Calculated properties

Task: estimate the PBEsol (partly with r²SCAN force constants) + T-matrix and Boltzmann transport result for a substitutional N impurity at the O site in bixbyite indium sesquioxide (charge state +3, 2 unpaired electrons, off-center N, free-carrier scattering neglected) (remark: the same calculation in r2SCAN missed its lab check on dopants that give free carriers; the defect's scattering is probably a little low; leaves out scattering by the defect's spin or reorientation; rough, as an atom is too loosely held to be harmonic).
Answer: lattice thermal conductivity at 300 K (1e17 defects/cm³) 12.8 W/(m K), lattice thermal conductivity at 300 K (1e18 defects/cm³) 12.6 W/(m K), lattice thermal conductivity at 300 K (1e19 defects/cm³) 11.3 W/(m K) and lattice thermal conductivity at 300 K (1e20 defects/cm³) 7.47 W/(m K)

Task: estimate the r2SCAN result for an In atom (bonded to 6 O at 2.12 to 2.29 Å) in In-Ga-Zn oxide (amorphous, 5:1:6 metal atomic ratio) (pristine, quenched model 4) (remark: such values missed their lab check, which had only other elements; a learned potential made the glass; the sign means little, as η is near 1).
Answer: quadrupole coupling C_Q of ¹¹⁵In 101 MHz and field-gradient asymmetry η 0.93

Q: What does transition-state theory on r²SCAN+rVV10 give for the reaction Mo(CO)6 → MoC6O6(NH2)* (in which the surface's Si-N bond parts, with what it took from the surface in brackets) at a full inhibitor layer of pivalic acid (bound by tBuCOOH + NH2* → C5H9O2* + NH3; 3.4 per nm²) on amorphous Si3N4 with 4.3 NH2 and 4.3 NH per nm² (1.16 nm² cell, gas at 10 Pa) (remark: not checked against measurements; from a constrained structure, not a true saddle; its edge-sharing tetrahedra may be unusually reactive; one patch of a glass that a learned potential made; the final products' energy is unknown; the slab has a lower form; with estimated vibrations)?
A: The log10 of the net rate per site in s⁻¹, ignoring competing reactions (150 °C) is -56.0, the log10 of the net rate per site in s⁻¹, ignoring competing reactions (250 °C) is -45.4 and the log10 of the net rate per site in s⁻¹, ignoring competing reactions (350 °C) is -38.1.

Q: What does RPBE//r²SCAN+rVV10 give for the reaction AlMe2(OiPr) → C5H12AlO* + H* (by C-H scission; AlMe2(OiPr) = isopropoxodimethylaluminium) on clean Mo(110) (1.12 nm² supercell) (remark: r2SCAN+rVV10 missed its lab check on barriers; a lower path may exist; other bonds change too)?
A: The activation barrier (from the adsorbed state) is 0.37 eV, the transition-state energy (relative to the separated reactants) is -0.45 eV and the largest barrier from a minimum on the path itself is 0.50 eV.

Q: What does r2SCAN give for cation-deficient wurtzite AlN with 2.08% of cation sites vacant to compensate Hf on 6.25% of cation sites ((0001) layer biaxially strained by +3%, one Al₄₄Hf₃N₄₈ quasirandom cell, no configurational averaging) (remark: not checked against measurements)?
A: The longitudinal sound speed along c at open circuit is 8.95 km/s.

Task: estimate the r²SCAN+rVV10//rev-vdW-DF2 result for Al(CH₃)F* dissociation to Al(CH₃)* + F* at the (211) surface of rhodium (remark: the same calculation in rev-vdW-DF2 missed its lab check; the slab's lower magnetic state isn't used).
Answer: activation barrier from the adsorbed reactant 0.76 eV

Q: What does HSE06 on r²SCAN geometries give for an H atom (neighbours Ga at 1.61 Å (which has 3 O), In at 1.96 Å (4 O); nearest O at 2.59 and 2.63 Å) at an O vacancy holding one H (charge 0; as H on metal; the missing O was bonded to 1 In and 2 Ga; nearest metals Ga at 1.6 Å, In at 2.1 Å, Ga at 2.4 Å, In at 3.5 Å and Zn at 3.5 Å) in low-density a-InGaZnO₄ (ρ = 5.53 g/cm³) (remark: not checked against measurements; a learned potential made the glass; this form is never the stable one in HSE06)?
A: The isotropic ¹H hyperfine coupling is 3.7 MHz, the principal ¹H hyperfine value (smallest in size) is 2.3 MHz, the principal ¹H hyperfine value (middle in size) is 3.2 MHz and the principal ¹H hyperfine value (largest in size) is 5.8 MHz.

Task: estimate the PBE0-D3(BJ) result for the gas-phase reaction Ge(CF3)4 → Ge(CF3)3 + CF3.
Answer: Ge-C distance to the leaving ligand in the reactant 2.005 Å, total Wiberg-Mayer bond order to the leaving ligand 0.83, relaxed force constant of the bond that breaks 228 N/m, Bader charge on the leaving ligand in the reactant -0.39 e and electronic dissociation energy to unrelaxed fragments 306 kJ/mol

Task: estimate the ωB97M-V//ωB97X-D3(BJ) result for the gas-phase dissociation ZrF3(NMe2)⁺ → ZrF2(NMe2) + F⁺ (remark: not checked against measurements).
Answer: dissociation energy at 0 K 15.64 eV

Q: What does LAK on r²SCAN geometries give for ZnO:Br (P63mc, [Br] = 2.6×10²¹ cm⁻³, 6.25% of O sites) (periodic dopants in the neutral charge state, lattice vectors of the r2SCAN-relaxed undoped host, spin-orbit effects omitted) (remark: not checked against measurements)?
A: The dopant scattering potential for electrons (rms matrix element times cell volume, between states 0.60 Å⁻¹ apart and 1.05 eV from the band edge) is 70 eV Å³.

Task: estimate the LDA on r²SCAN+rVV10 geometries result for a free-standing (111) film of 5 cation layers cut from polar orthorhombic (Pca21) Hf0.5Zr0.5O2 (polar axis c, Hf and Zr in alternate planes, at -3% biaxial strain, bare, faces named by its polarization as cut) (remark: not checked against measurements).
Answer: energy of the equally strained crystal that it was cut from relative to the bulk monoclinic (P21/c) phase without strain 77.6 meV per cation

Task: estimate the r2SCAN result for the interstitial-substitutional N-O pair, with O replacing Ir and displaced from the ideal lattice site, in cubic iridium (Fm3̄m) (supercell with 108 lattice sites).
Answer: N-O distance (in the most stable configuration found) 2.36 Å

Q: What does r²SCAN+rVV10 give for a gain peak (mostly the Ge-H stretch of GeH bonded to three Ge) in the infrared difference spectrum (after less before, reacting groups only, field normal to the surface, 20 cm-1 line width) of the step Si2H6(g) → Si2H5* + H* (at neighbouring atoms of two dimers in one row (bare Ge and bare Ge)) on clean 2×1-reconstructed Ge(001) surface (cell area 2.6 nm²) (remark: not checked against measurements; this method's intensities are noisy on Si and Ge, and weak ones by twofold or more; the product may have lower forms)?
A: The infrared intensity gained (per cell, as that of one line of the same height) is 23 km/mol.

Task: estimate the LAK on r²SCAN geometries result for an O atom (bonded to 2 In and 2 Ga; to 1 In and 2 Ga without the defect; 2.85 Å from the defect) at an O vacancy holding one H (charge -1; as H on metal; the missing O was bonded to 2 In and 1 Ga; nearest metals In at 1.4 Å, In at 1.9 Å, Ga at 2.2 Å, In at 3.4 Å and In at 3.4 Å) in amorphous In-Ga oxide (In:Ga = 2:1) (remark: such values missed their lab check; a learned potential made the glass; metals trap two of the electrons, and in HSE06 such forms are almost never as stable as charge +1).
Answer: quadrupole coupling C_Q of ¹⁷O 2.34 MHz

Task: estimate the optB88-vdW//rev-vdW-DF2 result for CH₃C(O)N on Cu(111) (remark: the same calculation in rev-vdW-DF2 missed its lab check).
Answer: formation energy (against CH4(g), NH3(g), H2O(g) and H2(g)) 2.59 eV

Task: estimate the optB88-vdW//rev-vdW-DF2 result for cyclic CCCHCHCH adsorbed on Al-terminated RuAl(100) (remark: the same calculation in rev-vdW-DF2 missed its lab check).
Answer: formation energy (against CH4(g) and H2(g)) 5.41 eV

Q: What does r²SCAN+rVV10 give for a polar o-phase (Pca21) HfO₂ (011) film with 8 layers of metal ions and vacuum on both sides (c as the polar axis, 1 O removed from each side per 37 Å² cell, 2 F added for every O removed) (remark: not checked against measurements)?
A: The energy of the crystal that it was cut from relative to the bulk monoclinic (P21/c) phase is 44.8 meV per cation.

Task: estimate the r²SCAN+rVV10 result for the reaction SiHCl(g) + H* → SiH2Cl* (insertion in a surface bond) at a surface Si atom at a step's edge on stepped Si(001)-2x1:H surface, SB steps, no rebonding at the edge (4.73 nm² surface cell) (remark: not checked against measurements).
Answer: activation barrier (from the adsorbed state) 0.15 eV, transition-state energy (relative to the separated reactants) -0.67 eV and reverse barrier 1.74 eV

Q: What does rev-vdW-DF2 give for an AbC AbC-stacked parallel HfS₂-on-ZrS₂ heterobilayer (atomic planes listed from the bottom, A/B/C for anions, layers strained to share one in-plane unit cell) (remark: not checked against measurements; sensitive to the choice of valence shells)?
A: The interlayer spacing between the facing atomic planes is 2.926 Å.

Task: estimate the r2SCAN result for a Zn atom (bonded to 3 O; to 4 O without the defect; 2.01 Å from the defect) at an O vacancy (charge 0; the missing O was bonded to 1 Ga and 3 Zn; nearest metals Zn at 1.4 Å, Zn at 1.6 Å, Zn at 2.0 Å, Ga at 2.5 Å and Zn at 2.9 Å) in In-Ga-Zn oxide (amorphous, 1:3:6 metal atomic ratio) (remark: such values missed their lab check; a learned potential made the glass).
Answer: quadrupole coupling C_Q of ⁶⁷Zn -11.1 MHz and field-gradient asymmetry η 0.72

Q: What does PBEsol ΔSCF on HSE06 geometries give for an N atom (bonded to 4 Ga at 1.89 to 2.05 Å; 4.7 Å from the defect's centre; 1.2 Å into the GaN from the interface at the N face (000-1) of GaN) at an N vacancy (charge +3; 5.9 Å into the GaN from the interface at the N face (000-1) of GaN) in a stack of GaN capped with SiO₂ on its polar surfaces (remark: atoms' shifts narrowly missed their lab check; one small model of the interface; not converged with the cell's size)?
A: The core-level N 1s binding-energy shift (relative to the same atom without the defect) is 0.49 eV and the initial-state part of the N 1s shift (relative to the same atom without the defect) is 0.51 eV.

Q: What does r²SCAN molecular dynamics give for one impact of a neutral 5 eV H atom on rearranged form of amorphous SiO2 with F (perpendicular impact on a slab at 0 K, lateral offsets of 0.56 Å from F lying 1.4 Å below the uppermost host atom and 0.92 Å from Si lying 2.3 Å below it, depth negative above that atom) (remark: one trajectory, not a mean; a learned potential made the glass)?
A: The kinetic energy of the projectile (at 13 fs) is 3.73 eV, the kinetic energy of the projectile (at 15.3 fs) is 4.14 eV, the kinetic energy of the projectile (at 22 fs) is 4.19 eV, the kinetic energy of the projectile (at 29.2 fs) is 3.38 eV, the kinetic energy of the projectile (at 37.5 fs) is 0.89 eV and the kinetic energy of the projectile (at 46.2 fs) is 3.58 eV.

Q: What does ωB97X-D3(BJ) give for the reactant adduct in the vapor-phase ligand-exchange step Nb(CH₃)₃Cl₂ + AlCl₃ → Nb(CH₃)₂Cl₃ + Al(CH₃)Cl₂ (singlet spin state)?
A: The Al-C distance (bond that the reaction forms) is 3.49 Å and the Al-C Mayer bond order (bond that the reaction forms) is 0.00.

Task: estimate the HSE06 (relaxed in HSE06) result for F interstitial in 3:2:1 (In:Ga:Zn) amorphous In-Ga-Zn oxide (fluoride site at q = -1, bond lengths F–In 2.14 and 2.26 Å, F–Ga 2.31 Å, E_F at the CBM, relative to ½F₂) (remark: a learned potential made the glass; not checked against measurements; one site in one model).
Answer: formation energy (charge -1) -2.48 eV

Task: estimate the r²SCAN-D4/SMD//B3LYP-D4 with 12 explicit outer waters result for [Y(H₂O)₈]3+ + C₂H₄NO₂- = [Y(C₂H₄NO₂)(H₂O)₆]2+ + 2 H₂O (aqueous) (ligand, in any protonation state: glycinate) (remark: the same calculation in ωB97M-V/SMD missed its lab check; the method's mean absolute error on like measurements is 1.9 log units).
Answer: log10 of the binding constant at 25 °C 4.7

Q: What does ωB97M-V//ωB97X-D3(BJ) give for gaseous Mo(MeCp)⁻ (septet, anion of: (methylcyclopentadienyl)molybdenum) (remark: the quintet is spin-contaminated, so the true gap may differ much)?
A: The electronic energy of the quintet relative to the septet is 0.43 eV.

Q: What does r2SCAN give for an O atom (bonded to 2 In and 2 Zn; 3.13 Å from the defect) at an O vacancy (charge 0; the missing O was bonded to 1 In, 1 Ga and 1 Zn; nearest metals Ga at 1.6 Å, Zn at 1.7 Å, In at 2.3 Å, In at 3.0 Å and Zn at 3.1 Å) in In-Ga-Zn oxide (amorphous, 4:2:3 metal atomic ratio) (remark: not checked against measurements; a learned potential made the glass; with the core hole its sign may differ)?
A: The initial-state O 1s binding-energy shift (relative to its element's mean in the defect-free film) is 0.56 eV and the initial-state O 1s binding-energy shift (relative to the same atom without the defect) is 0.20 eV.

Task: estimate the HSE06 result for a substitutional B impurity at the F site in cubic calcium difluoride (Fm3̄m) (remark: a charge may not be stable; the host's gap may be too narrow).
Answer: transition level above valence band (+2/+1) 6.44 eV, transition level below conduction band (+2/+1) 3.01 eV, transition level above valence band (+1/0) 6.50 eV, transition level below conduction band (+1/0) 2.95 eV, transition level above valence band (-2/-4) 9.35 eV and transition level below conduction band (-2/-4) 0.10 eV

Q: What does r²SCAN+rVV10 give for layered hexagonal (held flat) AlN with Ca on 8.33% of the cation sites and Si on 8.33% of the cation sites (clamped to the wurtzite phase's (0001) plane at -3% biaxial strain, one quasi-random Al40Ca4Si4N48 cell)?
A: The effective coordination number of N is 3.4 and the mean bond length of N is 1.834 Å.

Experimentally, CaHg2 (P6/mmm) has a = 4.887, c = 3.573 Å (cell quoted from ICSD entry 58901).
Task: estimate the RPBE result for hexagonal CaHg₂ intermetallic (P6/mmm).
Answer: lattice constant a 5.083 Å and lattice constant c 3.731 Å

Q: What does r2SCAN give for a Pd interstitial defect in aluminium arsenide?
A: The Bader charge of the Pd atom (defect charge +1) is -0.49 e and the Bader charge of the Pd atom (defect charge 0) is -0.64 e.

Task: estimate the ωB97M-V without VV10//ωB97X-D3(BJ) result for gaseous AsCl2Br (name: bromodichloroarsine).
Answer: dipole moment 1.52 D